Computed values

| crystal | symmetry | case | experimental value | functional | average volume per atom [Å^3/atom] |
|---|---|---|---|---|---|
| AgHfTi | I4mm | (100)-plane biaxial strain: +1% | - | PBEsol | 18.4 |
| GaGe4Ni2Pr4 | C2/m | - | - | PBE | 21.7 |
| GeO3Sn | R32 | - | - | PBE | 12.9 |
| InGaN2 | P3m1 | +1.2% biaxial strain in the (0001) plane | - | MACE-MPA-0 (machine-learned potential) | 14.1 |
| Mo2N7W5 | P-6m2 | - | - | SevenNet-0 (machine-learned potential) | 10.4 |
| lead zirconate | Amm2 | uniaxial strain ε = -0.8% along [100] | unstrained PbZrO3 (Amm2): volume = 14.36 Å³/atom (diffraction) | PBE | 14.9 |
| GaInS3 | C2/m | (001)-plane biaxial strain: +0.5% | - | PBEsol | 21.7 |
| N2NbTi | P-6m2 | - | - | PBEsol | 10.0 |
| AlO4ScZn | R3m | (0001)-plane biaxial strain: -1% | - | r2SCAN | 10.7 |
| CdS3Zn2 | P3m1 | (0001)-plane biaxial strain: -2.4% | - | LDA | 19.5 |
| GeSi3 | P-4m2 | (100)-plane biaxial strain: +1.5% | - | MACE-MPA-0 (machine-learned potential) | 21.5 |
| CuFeO6Zr2 | R3 | - | - | rigid-ion Morse (force field) | 11.4 |